Calculated properties

perovskite KMgH3, uniaxial strain ε = -2.25% along [111]; DFT-PBEsol; bulk modulus B 40 GPa
dhcp La in P6_3/mmc; DFT-PBEsol; bulk modulus B 27 GPa [lab value: bulk modulus 24.3 GPa (300 K)]
WGeV in I4mm; SevenNet-l3i5 (machine-learned potential); bulk modulus B 172 GPa
TiAgRu2 in I-4m2; DFT-PBEsol; bulk modulus B 226 GPa
Cs2NaInF6 in Fm-3m; DFT-PBEsol; bulk modulus B 39 GPa
Ru2PtNi in P-6m2; DFT-PBEsol; bulk modulus B 301 GPa
TiNb2Al in P4/mmm; PET-OMAD-S (machine-learned potential); bulk modulus B 128 GPa
WSiN2 in P3m1; DFT-PBEsol; bulk modulus B 299 GPa
Y4P3S in Pm-3m; PET-OMAD-S (machine-learned potential); bulk modulus B 97 GPa
ordered LaAs0.5P0.5 in P4/mmm; PET-OMAD-S (machine-learned potential); bulk modulus B 76 GPa
B2 TiRu in Pm-3m, at 6 GPa; DFT-PBEsol; bulk modulus B 260 GPa
TaNbC2 in P4/mmm; PET-OMAD-S (machine-learned potential); bulk modulus B 290 GPa
rock-salt CaSe in Fm-3m; DFT-PBEsol; bulk modulus B 52 GPa [lab value: bulk modulus 52 GPa (298 K, isothermal)]
MgCdTe2 in P-4m2; PET-OMAD-S (machine-learned potential); bulk modulus B 38 GPa
fcc Ir in Fm-3m; DFT-r2SCAN; bulk modulus B 378 GPa [lab value: bulk modulus 355 GPa (fcc)]
TiNb2N3 in P-6m2; DFT-r2SCAN; bulk modulus B 309 GPa
SnGe4Pb in I-4m2; PET-OMAD-S (machine-learned potential); bulk modulus B 49 GPa
BaCu2Se2 in I4/mmm; DFT-PBEsol; bulk modulus B 65 GPa
rutile GeO2 in P42/mnm; DFT-PBEsol; bulk modulus B 230 GPa [lab value: bulk modulus 265 GPa (rutile type, K' fixed at 4, high-pressure X-ray diffraction)]
TaVWC2 in R3m; PET-OMat-S (machine-learned potential); bulk modulus B 269 GPa
HgPbF4 in P4/mmm; DFT-PBEsol; bulk modulus B 89 GPa
bcc Mo, external pressure of 5 GPa; PET-OMAD-S (machine-learned potential); bulk modulus B 278 GPa [lab value: Mo (Im-3m) at ambient pressure: bulk modulus 272.5 GPa (300 K)]
L21 ZrCu2Al; DFT-PBEsol; bulk modulus B 142 GPa
MgAgBi in F-43m; PET-OMAD-S (machine-learned potential); bulk modulus B 53 GPa
sphalerite (ZnS); DFT (LDA); bulk modulus B 87 GPa [lab value: bulk modulus 75.2 GPa (sphalerite, adiabatic)]
zinc-blende BeTe, external pressure of 2 GPa; DFT (LDA); bulk modulus B 72 GPa [lab value: BeTe (zinc blende (B3), F-43m) at ambient pressure: bulk modulus 66.8 GPa (powder, 300 K)]
TiAl3 in Fmmm; PET-OMAD-S (machine-learned potential); bulk modulus B 100 GPa [lab value: TiAl3 (tI8, I4/mmm): bulk modulus 105.6 GPa (polycrystal, average of single-crystal constants)]
ScTiN2 in P4/mmm; PET-OMAD-S (machine-learned potential); bulk modulus B 232 GPa
ordered Sr0.25Ca0.75 in Pm-3m; PET-OMAD-S (machine-learned potential); bulk modulus B 16 GPa
TaNbN in P3m1; PET-OMat-S (machine-learned potential); bulk modulus B 235 GPa
RbN2 in I4/mmm, keeping the RbO2 lattice; MACE-MPA-0 (machine-learned potential); bulk modulus B 35 GPa
calcite-type ScBO3; DFT-PBEsol; bulk modulus B 172 GPa [lab value: bulk modulus 166 GPa (synchrotron powder XRD in a diamond anvil cell at room temperature)]